{"formula": "AgAl₃", "sg": "Pm-3m, cubic", "xc": "r²SCAN", "density of states within about 0.2 eV of the Fermi energy [states/eV per atom]": 0.323, "average Fermi velocity [10⁵ m/s]": 13.73}
{"formula": "Bi2RuFeO6", "sg": "R3", "case": "+1.6% uniaxial strain along [0001]", "xc": "r²SCAN", "density of states within about 0.2 eV of the Fermi energy [states/eV per atom]": 0.593, "spin polarization near EF [%]": 11.58, "maximum local spin moment [μ_B]": 3.933}
{"formula": "fcc Ir", "sg": "Fm-3m, cubic", "xc": "r²SCAN", "density of states within about 0.2 eV of the Fermi energy [states/eV per atom]": 0.893, "average Fermi velocity [10⁵ m/s]": 8.038, "modulus of rigidity (Hill average) [GPa]": 235.9, "Hill Young's modulus EH [GPa]": 586.1, "c11 [GPa]": 632.1, "c12 [GPa]": 253.1, "expt.": "shear modulus 214 GPa, Young's modulus 524 GPa (annealed), C11 580 GPa (fcc, 298 K), C12 242 GPa (single crystal, 300 K)"}
{"formula": "K2NiF4-type Ba₂O₄Ru", "xc": "GGA-PBE", "density of states within about 0.2 eV of the Fermi energy [states/eV per atom]": 0.497, "maximum local spin moment [μ_B]": 1.025}